Computed values

compound	space group	system	method	remark	top optical phonon [cm-1]	lab value
layered LiRhO2	R-3m	+1.6% uniaxial strain along [11-20]	PBEsol	without LO-TO splitting	504	-
In2GaAsSb2	I-4m2	-	PBEsol	without LO-TO splitting	211	-
blue gold (AuIn2)	-	-	PET-OMAD-S (machine-learned potential)	without LO-TO splitting	116	-
half-Heusler TiCoSb	-	-	PBEsol	without LO-TO splitting	264	highest zone-centre phonon = 264 cm⁻¹ (half-Heusler, 300 K, Raman spectroscopy)
WTiN	Pmn21	-	r2SCAN	without LO-TO splitting	615	-
tetragonal InAl2PAs2	I-4m2, No. 119	-	PET-OMat-S (machine-learned potential)	without LO-TO splitting	391	-
Pt2Si	I4/mmm	+3% biaxial strain in the (001) plane, other dimensions held	r2SCAN	without LO-TO splitting	283	-
cubic Be2Ge	Fm-3m, No. 225	-	PBEsol	without LO-TO splitting	389	-
rutile GeO2	P42/mnm, No. 136	-	CHGNet 0.3.0 (machine-learned potential)	without LO-TO splitting	766	highest zone-centre phonon = 873 cm⁻¹ (rutile-type, 300 K, micro-Raman spectroscopy)
antiperovskite Sc3AlC	-	-	PBEsol	without LO-TO splitting	461	-
zincblende Si0.5Ge0.5	-	-0.8% biaxial strain in the (001) plane	PBEsol	without LO-TO splitting	415	Si0.5Ge0.5 (diamond-type random alloy, Fd-3m): highest zone-centre phonon = 490 cm⁻¹ (film, 300 K, Raman scattering)
anatase TiO2	-	at 3 GPa	PET-OMAD-S (machine-learned potential)	without LO-TO splitting	624	TiO2 (anatase, I41/amd) at ambient pressure: highest zone-centre phonon = 639 cm⁻¹ (powder, Raman)
tetragonal BeZnS2	P-4m2, No. 115	-	PBEsol	without LO-TO splitting	567	-
tetragonal MoW2	I4/mmm, No. 139	-	r2SCAN	without LO-TO splitting	257	-
epsilon-TiH2	I4/mmm, No. 139	+1.12% shear strain between [001] and [110]	PBEsol	without LO-TO splitting	1371	-
fluorite-type LaH2	-	-	r2SCAN	without LO-TO splitting	962	-
A15 V3Ge	-	-	PBEsol	without LO-TO splitting	278	-
rhombohedral Sb	-	-	PBE	without LO-TO splitting	149	highest zone-centre phonon = 155.8 cm⁻¹ (single crystal, 7 K, femtosecond pump-probe reflectivity)
cubic BaF2	Fm-3m	+2.4% uniaxial strain along [001]	PBEsol	without LO-TO splitting	249	unstrained BaF2 (fluorite, Fm-3m): highest zone-centre phonon = 240.9 cm⁻¹ (single crystal, 300 K, Raman spectroscopy)
trigonal ScAlP2	P3m1, No. 156	-	LDA	without LO-TO splitting	394	-
hcp Mg	P63/mmc	+1.5% biaxial strain in the (0001) plane	r2SCAN	without LO-TO splitting	264	unstrained Mg (hcp, P63/mmc): highest zone-centre phonon = 7.23 THz (290 K, Γ3+ mode, from force-constant fit to measured phonon data)
tetragonal B3N2P	I-4m2, No. 119	-	PBEsol	without LO-TO splitting	1036	-
rocksalt NaF	-	+2% uniaxial strain along [111]	PBEsol	without LO-TO splitting	240	unstrained NaF (Fm-3m): highest zone-centre phonon = 250.5 cm⁻¹
trigonal ordered Sc0.5Al0.5N	P3m1, No. 156	-	PET-OMAD-S (machine-learned potential)	without LO-TO splitting	665	-